Computed values

| Formula | Space group | System | experimental value | Method | Remark | Result |
|---|---|---|---|---|---|---|
| Mo4Se3Te5 | Pm, monoclinic | biaxially strained by -2% in the (001) plane | - | PBE+D2 | doubtful | effective mass of electrons 0.46 m0 |
| pyrite-type RuSe2 | - | - | - | DFT-PBE | - | K0 140 GPa |
| AuO2 | I41/amd, tetragonal | - | - | DFT-PBEsol | doubtful: it includes the strain energy of another functional's geometry | ΔE relative to Cmcm 47.38 meV per atom |
| ZrAl2CaO6 | I-42m, tetragonal | - | - | DFT-PBE | - | E_f -3.04 eV per atom |
| CoSn2 | I4/mcm | -1.5% biaxial strain in the (001) plane | unstrained CoSn2 (I4/mcm): volume 18.42 Å³/atom (diffraction) | DFT-PBEsol | - | volume per atom 17.4 Å^3/atom |
| MnCdSe2 | Pm, monoclinic | biaxially strained by +2% in the (100) plane | - | DFT-r2SCAN | - | calculated band gap 1.45 eV |
| FeAlBi2O6 | Cm, monoclinic | at the lattice parameters of Bi2RuFeO6 | - | WC | - | net spin moment 0.47 μ_B/atom |
| Mn4Se3Te | Pmm2, orthorhombic | - | - | MACE-MPA-0 (machine-learned potential) | - | VRH shear modulus G 24.37 GPa; Young's modulus E in the Hill approximation 62.74 GPa |
| Cu5Mg2 | I4/mmm, tetragonal | biaxially strained by +3% in the (001) plane | - | DFT-PBE | - | perpendicular strain ε⊥ along the (001) normal -3.873 % |
| ZnMgSSe | Pmm2, orthorhombic | - | - | DFT-PBE | - | lowest q = 0 optical phonon frequency ν_opt (minus sign if imaginary) 82.41 cm⁻¹; one-third of the trace of the high-frequency dielectric tensor 5.357 |
| Li2PBiO6 | R3 | - | - | DFT-PBEsol | - | calculated band gap 1.55 eV |
| NaAgClBr | P3m1, trigonal | - | - | PET-OMat-S (machine-learned potential) | - | volume per atom 31.2 Å^3/atom |
| Y2O3 | P21/m, monoclinic | - | Y2O3 (Ia-3): transverse speed of sound 3.67 km/s (polycrystal, 99.99% dense, ultrasonic pulse-echo), Debye temperature 451 K | DFT-PBE | - | isotropic aggregate VS 2.695 km s⁻¹; Debye temperature ΘD from the average sound velocity 375.9 K |
| GaBP2 | P-4m2, tetragonal | - | - | r2SCAN+rVV10 | - | harmonic average of the effective mass of holes over crystal directions 0.243 m0 |
| wurtzite AlSb | P63mc, hexagonal | - | AlSb (F-43m): highest zone-centre phonon 319 cm⁻¹ (infrared reststrahlen reflectivity) | revPBE+D3(BJ) | without LO-TO splitting | highest Γ-point phonon frequency 335 cm⁻¹ |
| NbN | Fm-3m, cubic | - | bulk modulus 292 GPa (single crystal, from measured single-crystal elastic constants) | BLYP | - | K0 276 GPa |
| TaPt2S4Se2 | P-3m1 | - | - | SCAN | - | density of electronic states g(E) within roughly 0.2 eV on either side of the Fermi level 0.297 states/eV per atom |
| AlGa2AsSb2 | P3m1, trigonal | - | - | DFT-r2SCAN | without LO-TO splitting | highest Γ-point phonon frequency 357 cm⁻¹ |
| Hf2BiKO6 | Pmm2, orthorhombic | [010] axis strained uniaxially by +3% | - | DFT-r2SCAN | - | axial stress under uniaxial loading (tensile positive) 5.826 GPa |
| BiCoTi | F-43m, cubic | - | - | MACE-MPA-0 (machine-learned potential) | - | polycrystalline P-wave velocity 4.878 km s⁻¹; isotropic aggregate VS 2.480 km s⁻¹; Debye temperature ΘD from the average sound velocity 314.7 K |
| GaInPSb | Pmm2, orthorhombic | biaxially strained by -2.4% in the (100) plane | - | DFT-PBE | - | lowest q = 0 optical phonon frequency ν_opt (minus sign if imaginary) 48.52 cm⁻¹ |
| HfTi2SrO6 | R32, rhombohedral | - | - | DFT-PBEsol | - | net spin moment 0.11 μ_B/atom |
| LuI2 | Fm-3m | - | - | DFT-PBE | - | density of electronic states g(E) within roughly 0.2 eV on either side of the Fermi level 0.796 states/eV per atom; mean Fermi velocity ⟨vF⟩ 4.229 10⁵ m/s |
| AlZrB4 | Pmmm, orthorhombic | - | - | DFT-PBE | without LO-TO splitting | highest Γ-point phonon frequency 933 cm⁻¹ |